When Y2GaBN4 (space group P3m1) (at a pressure of 3 GPa) is calculated with PBE, the lattice constant a is 3.456 Å, the lattice parameter c is 10.54 Å, the mass per unit volume is 4.788 g cm⁻³, the nearest-neighbor distance averaged over all atoms is 1.886 Å and the mean distance d_avg of the 4 nearest atoms from the B site is 1.888 Å. When GaAlNAs (space group Pmm2) is calculated with PBE, the lattice constant a is 3.519 Å, the cell length b is 3.678 Å, the lattice parameter c is 5.125 Å, the mass per unit volume is 4.647 g cm⁻³, the nearest-neighbor distance averaged over all atoms is 2.115 Å and the minimum first-shell distance around N is 1.974 Å. When MnFeCo3Ni3 (space group P4mm) (-1% strain applied along the [110] axis) is calculated with PBEsol, the lattice constant a is 3.464 Å, the lattice parameter c is 7.000 Å, the mass per unit volume is 9.166 g cm⁻³, the nearest-neighbor distance averaged over all atoms is 2.435 Å, the minimum first-shell distance around Ni is 2.439 Å and the maximum distance from Ni to its first-shell neighbors is 2.484 Å. When Au10SnBi (space group C2) (-0.8% strain applied along the [100] axis) is calculated with PBE, the lattice constant a is 10.10 Å, the cell length b is 5.227 Å, the lattice parameter c is 9.261 Å, the mass per unit volume is 16.40 g cm⁻³, the nearest-neighbor distance averaged over all atoms is 2.904 Å and the minimum first-shell distance around Sn is 2.932 Å. When WC-type tantalum(III) nitride is calculated with PBEsol, the lattice constant a is 2.926 Å, the lattice parameter c is 2.873 Å, the mass per unit volume is 15.19 g cm⁻³, the nearest-neighbor distance averaged over all atoms is 2.218 Å, the minimum first-shell distance around Ta is 2.218 Å and the maximum distance from Ta to its first-shell neighbors is 2.218 Å. As measured, it has a = 2.936, c = 2.886 Å (WC type). As measured, TaN (phase not stated) has a density of 13800 kg/m³. We ran PBE on quartz-type germanium(IV) oxide ((0001) in-plane biaxial strain of +2.4%) and found that its lattice constant a is 5.210 Å, its lattice parameter c is 5.696 Å, its mass per unit volume is 3.892 g cm⁻³, its nearest-neighbor distance averaged over all atoms is 1.767 Å, its minimum first-shell distance around O is 1.767 Å and its maximum distance from O to its first-shell neighbors is 1.771 Å. In the lab, unstrained GeO2 (hexagonal, P3121) shows a density of 4.25 g/cm³ (298 K). In the lab, unstrained GeO2 (α-quartz type, P3121) shows a = 4.987, c = 5.652 Å (299 K). When ordered TiSi0.5Ge0.5 (space group Pmmm) is calculated with PBE, the lattice constant a is 3.667 Å, the cell length b is 3.793 Å, the lattice parameter c is 4.444 Å, the mass per unit volume is 5.278 g cm⁻³, the nearest-neighbor distance averaged over all atoms is 2.638 Å and the minimum first-shell distance around Si is 2.638 Å. When orthorhombic magnesium silicon nitride (space group Pna2_1) ((010) in-plane biaxial strain of -0.5%) is calculated with PBE, the lattice constant a is 5.282 Å, the cell length b is 6.522 Å, the lattice parameter c is 5.002 Å, the mass per unit volume is 3.099 g cm⁻³, the nearest-neighbor distance averaged over all atoms is 1.833 Å and the minimum first-shell distance around N is 1.743 Å. As measured, MgSiN2 (Pna21) has a = 5.282, b = 6.459, c = 4.986 Å (293 K, powder XRD, on the paper's own axes). As measured, unstrained MgSiN2 (Pna21) has a density of 3140 kg/m³ (ceramic, 300 K). When MAX-phase Mo2GaC ((0001) in-plane biaxial strain of +1.5%) is calculated with PBEsol, the lattice constant a is 3.081 Å, the lattice parameter c is 12.85 Å, the mass per unit volume is 8.605 g cm⁻³, the nearest-neighbor distance averaged over all atoms is 2.266 Å, the minimum first-shell distance around Mo is 2.109 Å and the maximum distance from Mo to its first-shell neighbors is 2.109 Å. As measured, unstrained Mo2GaC (MAX phase, P63/mmc) has a = 3.01, c = 13.18 Å. As measured, unstrained Mo2GaC (P63/mmc) has a density of 8.79 g/cm³ (theoretical density from lattice parameters). When CoNi2B3 (space group Amm2) is calculated with PBE, the lattice constant a is 8.964 Å, the cell length b is 2.931 Å, the lattice parameter c is 7.296 Å, the mass per unit volume is 7.234 g cm⁻³ and the nearest-neighbor distance averaged over all atoms is 1.942 Å. When 3R-molybdenum(IV) selenide (space group R3m) ((0001) in-plane biaxial strain of -2%) is calculated with PBE+D3(BJ), the lattice constant a is 3.218 Å, the lattice parameter c is 19.22 Å, the mass per unit volume is 7.338 g cm⁻³, the nearest-neighbor distance averaged over all atoms is 2.516 Å, the minimum first-shell distance around Se is 2.515 Å and the maximum distance from Se to its first-shell neighbors is 2.517 Å. In experiments on unstrained MoSe2 (2H, P63/mmc), the density is 6.9 g/cm³. In experiments on unstrained MoSe2 (3-layer polytype, R3m), a = 3.292, c = 19.392 Å (powder). When Ni3GeSi2 (space group P2_1/m) ((001) in-plane biaxial strain of +2%) is calculated with PBEsol, the lattice constant a is 5.819 Å, the cell length b is 3.210 Å, the lattice parameter c is 7.746 Å, the mass per unit volume is 7.009 g cm⁻³, the nearest-neighbor distance averaged over all atoms is 2.352 Å and the minimum first-shell distance around Ge is 2.371 Å. We ran PBEsol on KPb2PF2 (space group P-6m2) (at a pressure of 2 GPa) and found that its lattice constant a is 3.802 Å, its lattice parameter c is 10.09 Å, its mass per unit volume is 6.864 g cm⁻³, its nearest-neighbor distance averaged over all atoms is 2.750 Å and its mean distance d_avg of the 6 nearest atoms from the F site is 2.749 Å. When Cs2SnBr3I3 (space group Fmm2) ((100) in-plane biaxial strain of -2.4%) is calculated with PBE, the lattice constant a is 11.90 Å, the cell length b is 11.43 Å, the lattice parameter c is 11.49 Å, the mass per unit volume is 4.270 g cm⁻³, the nearest-neighbor distance averaged over all atoms is 3.048 Å and the minimum first-shell distance around Br is 2.659 Å. We ran PBEsol on CsPbBr2I (space group P4/mmm) (P4/mmm ordered phase) and found that its lattice constant a is 5.867 Å, its lattice parameter c is 6.265 Å, its mass per unit volume is 4.826 g cm⁻³ and its nearest-neighbor distance averaged over all atoms is 3.216 Å. When W2AuAl5 (space group P4/mmm) (+1% biaxial strain in the (001) plane) is calculated with PBE, the lattice constant a is 3.934 Å, the lattice parameter c is 8.244 Å, the mass per unit volume is 9.106 g cm⁻³, the nearest-neighbor distance averaged over all atoms is 2.781 Å, the minimum first-shell distance around Au is 2.781 Å and the maximum distance from Au to its first-shell neighbors is 2.820 Å. When Sc2GaN3 (space group P-3m1) is calculated with PBE, the lattice constant a is 3.161 Å, the lattice parameter c is 7.588 Å, the mass per unit volume is 5.100 g cm⁻³ and the nearest-neighbor distance averaged over all atoms is 2.210 Å. We ran PBE on TaBiV2O10 (space group Pm) (at a pressure of 4 GPa) and found that its lattice constant a is 3.932 Å, its cell length b is 3.799 Å, its lattice parameter c is 12.73 Å, its mass per unit volume is 5.690 g cm⁻³, its nearest-neighbor distance averaged over all atoms is 1.828 Å and its minimum first-shell distance around Bi is 2.037 Å. When K2NiF4-type Sr2MnO4 is calculated with LDA, the lattice constant a is 3.710 Å, the lattice parameter c is 12.34 Å, the mass per unit volume is 5.755 g cm⁻³, the nearest-neighbor distance averaged over all atoms is 2.047 Å, the minimum first-shell distance around O is 1.855 Å and the maximum distance from O to its first-shell neighbors is 1.929 Å. When it is measured, a = 3.79, c = 12.43 Å (K2MgF4 type). When ordered GaP0.5As0.25Sb0.25 (space group Pmm2) is calculated with PBE, the lattice constant a is 4.059 Å, the cell length b is 8.123 Å, the lattice parameter c is 5.735 Å, the mass per unit volume is 4.720 g cm⁻³, the nearest-neighbor distance averaged over all atoms is 2.455 Å and the minimum first-shell distance around P is 2.426 Å. When TaNb4CN4 (space group P-6m2) is calculated with PBE, the lattice constant a is 2.972 Å, the lattice parameter c is 14.37 Å, the mass per unit volume is 9.370 g cm⁻³ and the nearest-neighbor distance averaged over all atoms is 2.224 Å. We ran PBEsol on Co2NI (space group P3m1) and found that its lattice constant a is 3.282 Å. When tetragonal Ruddlesden-Popper Sr3Hf2O7 (space group I4/mmm) (at 2.5 GPa) is calculated with PBE, the lattice constant a is 4.107 Å, the lattice parameter c is 20.90 Å, the mass per unit volume is 6.896 g cm⁻³, the nearest-neighbor distance averaged over all atoms is 2.187 Å, the minimum first-shell distance around Hf is 2.054 Å and the maximum distance from Hf to its first-shell neighbors is 2.082 Å. We ran PBE on MnFe4Pt2Ni3 (space group Pm) (-0.5% strain applied along the [010] axis) and found that its lattice constant a is 6.361 Å, its cell length b is 2.653 Å, its lattice parameter c is 7.739 Å, its mass per unit volume is 11.12 g cm⁻³, its nearest-neighbor distance averaged over all atoms is 2.527 Å and its minimum first-shell distance around Ni is 2.518 Å.